Computed values

According to r2SCAN, LaPd$_{3}$Al$_{2}$ in P6/mmm, hexagonal has a volume of 18.3 Å³ per atom.

At the PBE level, PrNi2Ge2 in P4/nmm shows a volume of 17.1 Å³ per atom. Measurements on PrNi2Ge2 (I4/mmm) find a volume of 16.77 Å³/atom (diffraction).